Calculated properties

[DFT-r2SCAN] Sr2Ti2Sb2OF2 [I4/mmm], +1% isotropic strain within the (001) plane: strain along the (001) plane normal = -1.056 %
[PET-OMat-S (machine-learned potential)] LaZr2Pd2 [I4/mmm]: bulk modulus K = 90 GPa
[DFT-r2SCAN] Pt3Fe2Co [Pmm2]: DOS within ~0.2 eV of E_F = 0.646 states/eV per atom, spin polarization near the Fermi level = -58.50 %, maximum local spin moment = 3.149 Bohr magnetons
[DFT-r2SCAN] MoAu5 [P2/m], (001) plane strained biaxially by +1.6%, remaining dimensions unchanged: calculated bandgap = 0.00 eV
[vdW-DF-C09] PtTi4Al5 [P4/m], -1.2% uniaxial strain parallel to [001]: calculated bandgap = 0.00 eV
[DFT-PBEsol] WAgCoCu [F-43m] (remark: doubtful): DOS within ~0.2 eV of E_F = 0.964 states/eV per atom, maximum local spin moment = 0.710 Bohr magnetons
[DFT (LDA)] MgLi2SiS2Se2 [C2]: average volume per atom = 20.7 Å³/atom
[DFT-r2SCAN] USn [Pm-3m]: magnetic moment = 1.83 μB/atom
[DFT-PBEsol] ordered ZnS0.5Se0.5 [Pmn21]: relative energy E_rel (reference: Pm ordering) = -2.016 meV per atom
[optB88-vdW] Sc2CdGa2 [P4/mbm] (remark: doubtful: it includes the strain energy of another functional's geometry): E_f = -0.51 eV per atom
[r2SCAN+rVV10] TiRu4NiAl2 [R-3m]: DOS within ~0.2 eV of E_F = 0.592 states/eV per atom
[HSE03] Mn4AlC2As [P-6m2], spin-unpolarized: calculated bandgap = 0.00 eV
[MACE-MPA-0 (machine-learned potential)] Ru3Ir2Co2 [R-3m]: E_f = 0.12 eV per atom
[AK13] Lu4AlSiNO8 [P21/c] (remark: doubtful): hole conductivity effective mass (directional harmonic mean) = 4.597 m₀
[MACE-MPA-0 (machine-learned potential)] ordered Hg0.4Zn0.6S0.4Te0.6 [R3m], -3% uniaxial strain parallel to [1-100]: elastic strain energy = 3.399 meV per atom, axial stress under uniaxial loading (tensile positive) = -1.232 GPa
[r2SCAN+rVV10] Mn2AlB2 MAB phase: DOS within ~0.2 eV of E_F = 0.320 states/eV per atom, spin polarization near the Fermi level = 65.09 %, maximum local spin moment = 0.533 Bohr magnetons; vs experimental value: ordered moment 0.71 μB (for Mn, 1.6 K, neutron powder diffraction)